Simulation summary

With PBE+D3(BJ), we obtain for a two-dimensional (2D) nanosheet of ZrHf3S4Se4 in P3m1, No. 156 (2 layers) a cleaving energy of 0.5 J m⁻². With PET-MAD-S 1.6 (machine-learned potential), we obtain for beta-NaS a volume of 22 Å3/atom. As measured, NaS (R-3m) has a volume of 26.23 Å³/atom (diffraction). Calculations on the ScGa2InN4 (11-20) surface in P3m1, No. 156 (5.0 Å film) with DFT-LDA (remark: doubtful: it includes the strain energy of another functional's geometry) yield a surface energy γ of 1.8 J m⁻². Calculations on the rocksalt ZrN (001) surface in Fm-3m, No. 225 (20.5 Å film) with DFT (PBEsol) yield an average distance from each atom to its closest neighbor of 2.243 Å, a vertical distance between the film's topmost and bottommost nuclei of 18.31 Å and a minimum distance between any two atoms of 2.143 Å. Calculations on neutral interstitial molybdenum in MoWSe2Te2 in P3m1, No. 156 (24-atom cell, from the pure elements) with PET-OMat-S (machine-learned potential) (remark: doubtful: it includes the strain energy of another functional's geometry) yield an energy of formation of 4.7 eV. Calculations on the (11-20) surface of HgZn4Se3Te2 in R3m (4.2 Å film) with DFT (PBEsol) yield an electron affinity χ of 3.4 eV. With DFT (PBE), we obtain for C substituting for N in Li4NH in C2/c (1 in 4) a net spin magnetic moment per cell of 1 Bohr magnetons and a highest spin moment of any atom of 0.343 Bohr magnetons. Calculations on the Cu4AgCo2 (100) surface in C2/m, No. 12 (5.3 Å film) with DFT (PBE) yield a surface energy γ of 1.7 J m⁻².